| compound | space group | system | theory | average volume per atom [Å3/atom] | experiment |
|---|---|---|---|---|---|
| rhombohedral Zr₃Ti₄N₇ | No. 160 | - | GGA-PBE | 10.7 | - |
| tetragonal SnSi₄Ge₅ | No. 119 | - | GGA-PBE | 23.5 | - |
| trigonal YGaN₂ | No. 156 | - | GGA-PBEsol | 14.6 | - |
| monoclinic Sr₂HfRuO₆ | No. 12 | - | r²SCAN | 12.9 | - |
| cubic TiSi₅N₈ | No. 216 | - | GFN1-xTB (tight binding) | 9.1 | - |
| rutile TiO2 | P42/mnm | -0.5% biaxial strain in the (001) plane | MACE-MPA-0 (machine-learned potential) | 10.6 | unstrained TiO2 (P42/mnm): volume = 10.39 Å³/atom (300 K, diffraction) |
| Cs2HBr | P4/mmm | - | GGA-PBE | 36.3 | - |
| tetragonal HfZrGe₂O₈ | No. 82 | (100) biaxial strain, ε = +0.75% | SevenNet-l3i5 (machine-learned potential) | 10.8 | - |
| tetragonal ZrGeO₄ | No. 119 | - | PET-OMAD-S (machine-learned potential) | 12.4 | ZrGeO4 (I41/a): volume = 10.41 Å³/atom (diffraction) |
| monoclinic LuSbAs | No. 5 | +1.5% uniaxial strain parallel to [010] | GGA-PBEsol | 23.1 | - |
| SnGeSi6O16 | C2 | -1% biaxial strain in the (010) plane | PET-OMat-S (machine-learned potential) | 15.7 | - |
| hexagonal RhPtCu₆ | No. 187 | - | MACE-MPA-0 (machine-learned potential) | 12.8 | - |
| trigonal TiPtSe₄ | No. 164 | - | PBE+D3(BJ) | 20.7 | - |
| Nb | Im-3m | - | MEAM (force field) | 18.0 | volume = 18.07 Å³/atom (diffraction) |
| MgCdS2 | R-3m | - | GGA-PBE | 19.4 | - |
| tetragonal Ca₈Sb₄OH₂ | No. 139 | - | vdW-DF | 25.3 | - |